Q: What does DFT-r2SCAN give for Sr2CaWO6 (P21/c)?
A: The cell volume per atom is 13.9 Å^3/atom.
In the lab, Sr2CaWO6 (P21/c) shows a volume of 13.84 Å³/atom (293 K, diffraction).